Computed values

HSEsol run on hexagonal Mn5Si3 finished: lattice constant a = 7.009 Å, unit-cell parameter c = 4.858 Å; vs measured: a = 6.912, c = 4.812 Å
PBE run on Cr5B3 (I4/mcm, No. 140) finished: spin moment at the Cr site = 0.00 Bohr magnetons
HSE06 run on tin selenohypodiphosphate (P2_1/c, No. 14) finished: calculated min. direct gap = 2.12 eV; vs measured: band gap = 1.73 eV (single crystal)
AM05 run on ilmenite cobalt titanate (remark: the same as without the splitting, since it is a metal in AM05) finished: maximum Gamma-point phonon wavenumber with the LO-TO correction = 650 cm^-1
PBE0 run on In4Te3 (Pnnm) finished: lattice constant a = 12.938 Å, b = 16.241 Å, unit-cell parameter c = 4.432 Å; vs measured: a = 12.749 Å (single crystal, single-crystal X-ray diffraction, on the paper's own axes)
vdW-DF3-opt2 run on MgS (F-43m) finished: lattice constant a = 5.664 Å; vs measured: a = 5.62 Å (zincblende)
BLYP run on L21-AlTiNi2 finished: mean atomic volume = 13.3 Å^3/atom
revPBE+D3 run on zinc-blende GaN (F-43m) finished: TO(Γ) frequency = 539 cm^-1; vs measured: zone-centre TO phonon = 552 cm⁻¹ (cubic, 298 K, Raman scattering)
LDA run on rhombohedral B4C (R-3m) finished: ΔEf = -0.03 eV/atom; vs measured: formation enthalpy = -72 kJ/mol, or -0.149 eV/atom (rhombohedral, 298 K)
r2SCAN run on Bi2CdS4 (C2/m) finished: mean atomic volume = 25.1 Å^3/atom
r2SCAN+D4 run on InBiBa2Se5 (Cmc2_1, No. 36) finished: ΔEf = -1.45 eV/atom
TASK run on double perovskite Cs2NaFeCl6 (Fm-3m), on the r2SCAN+U+rVV10 structure finished: calculated band gap = 2.22 eV; vs measured: optical gap = 2.48 eV (at 90 K, by optical absorption, on a single crystal)